First-principles data

r2SCAN+U gives NiTcO3 in #155 a calculated Eg^dir of 1.73 eV.

HSE06 hybrid DFT predicts that K2CrP2 in #72 has a calculated Eg^dir of 0.72 eV.

HSE06 hybrid DFT predicts that chalcopyrite CuBS2 has a calculated Eg^dir of 2.75 eV, a density ρ of 4.06 g/cm^3 and a formation energy with respect to competing phases of -54 meV atom⁻¹. As measured, it has an optical gap of 3.61 eV (at an unstated temperature, by diffuse reflectance, on a powder).

HSE06 hybrid DFT predicts that Zn2P2Se6 in #162 has a calculated Eg^dir of 2.36 eV.

HSE06 hybrid DFT gives Te2Se in #156 a calculated Eg^dir of 0.78 eV.

r2SCAN+rVV10 predicts that RbSrBr3 in #221 has a calculated Eg^dir of 4.76 eV.

r2SCAN+U gives Li4Cr2TcO7 in P1 a calculated Eg^dir of 2.43 eV.

HSE06 hybrid DFT predicts that Lu3SeSF5 in #160 has a calculated Eg^dir of 3.45 eV.

r2SCAN+D4 gives Si5Br12 in #146 a calculated Eg^dir of 4.30 eV.

HSE06 hybrid DFT gives In2WO6 in #136 a calculated Eg^dir of 3.07 eV.

HSE06 hybrid DFT predicts that CaMg4GeSb2 in R-3m has a calculated Eg^dir of 1.57 eV.

HSE06 hybrid DFT predicts that LiScSe2 in #122 has a calculated Eg^dir of 3.64 eV.

HSE06 hybrid DFT predicts that LuAlCl6 in #15 has a calculated Eg^dir of 5.77 eV.

r2SCAN meta-GGA gives Mg2MnN2 in #12 a calculated Eg^dir of 0.66 eV.

r2SCAN+U+rVV10 predicts that Cs2MnPdCl6 in #63 has a calculated Eg^dir of 0.89 eV.

r2SCANh predicts that CaSbO2Br in #11 has a calculated Eg^dir of 4.77 eV, a density ρ of 4.50 g/cm^3 and a formation energy with respect to competing phases of -42 meV atom⁻¹.

HSE06 hybrid DFT predicts that Tl2MgO4 in #227 has a calculated Eg^dir of 1.76 eV and a density ρ of 8.51 g/cm^3.

HSEsol predicts that K2GeP2 in #72 has a calculated Eg^dir of 2.13 eV, a density ρ of 2.56 g/cm^3 and a formation energy with respect to competing phases of -34 meV atom⁻¹.

HSE06 hybrid DFT gives Pb5Hg2Br10 in #38 a calculated Eg^dir of 2.66 eV.

HSE06 hybrid DFT predicts that Li2CdZnP2 in #156 has a calculated Eg^dir of 1.60 eV.

HSE06 hybrid DFT predicts that Rb3NaBe2F8 in P-3m1 has a calculated Eg^dir of 8.94 eV, a density ρ of 3.41 g/cm^3 and a formation energy with respect to competing phases of -2 meV atom⁻¹.

r2SCANh predicts that WSeS in R3m has a calculated Eg^dir of 2.24 eV and a density ρ of 8.06 g/cm^3. Experimentally, WSeS (alloy, P63/mmc) has an optical gap of 1.77 eV (1 layer, micro-photoluminescence peak).

r2SCAN+U gives NaNiF3 in Cmcm a calculated Eg^dir of 5.22 eV.

HSE06 hybrid DFT predicts that KAg3ZrTe4 in #215 has a calculated Eg^dir of 2.85 eV.